Simulation summary

full-Heusler TaFe2Al (Fm-3m, No. 225), at 8 GPa by hybrid DFT (HSE06) => calculated direct band gap 1.825 eV
SrMn2Sb2 (I4/mmm), at 0.5 GPa by hybrid DFT (HSE06) => calculated direct band gap 1.264 eV, largest on-site spin moment 4.480 μ_B
NaFe2IO6 (R3, No. 146) by r²SCAN+rVV10 => calculated direct band gap 1.766 eV
γ-CuBr (F-43m) by PBEsol+SOC => calculated direct band gap 0.394 eV [measured: band gap = 3.07 eV (zinc blende, 0 K, direct)]
gallium monoxide (Imm2, No. 44), -1% uniaxial strain along [010] by LAK => calculated direct band gap 2.095 eV
CsYSeTe (R3m, No. 160) by MVS => calculated direct band gap 2.631 eV
GeSiN2O (Cm, No. 8) by hybrid DFT (HSE06) => calculated direct band gap 5.640 eV
Hf2NbV5S12 (P1, No. 1), +3.6% biaxial strain in the (001) plane by hybrid DFT (HSE06) => calculated direct band gap 1.430 eV, elastic strain energy 16.82 meV per atom, mean in-plane stress (negative in compression) 3.414 GPa
HgCd3STe3 (Amm2) by HSEsol => calculated direct band gap 0.415 eV
TiRuAl2 (F-43m, No. 216), +2.4% biaxial strain in the (001) plane by hybrid DFT (HSE06) => calculated direct band gap 0.985 eV
barium metaphosphate (P-31m, No. 162), on the lattice of RaP2O6 by hybrid DFT (HSE06) => calculated direct band gap 6.428 eV
MgAg2SnS4 (P-42m, No. 111), -1% biaxial strain in the (001) plane by hybrid DFT (HSE06) => calculated direct band gap 1.678 eV, elastic strain energy 0.811 meV per atom, mean in-plane stress (negative in compression) -0.547 GPa
YInW2O8 (P-3m1, No. 164) by GW (G0W0@r²SCAN) => calculated direct band gap 6.904 eV
chalcopyrite CuBS2, +1% uniaxial strain along [110] by hybrid DFT (HSE06) => calculated direct band gap 2.741 eV [measured: CuBS2 (I-42d): optical gap = 3.61 eV (at an unstated temperature, by diffuse reflectance, on a powder)]
S (P3221), +1.5% uniaxial strain along [0001] by HSE06+D3 => calculated direct band gap 3.467 eV, elastic strain energy 2.379 meV per atom, uniaxial stress σ (positive in tension) 1.988 GPa
TiP2O6F2 (P-3m1, No. 164) by DD-RSH-CAM => calculated direct band gap 6.717 eV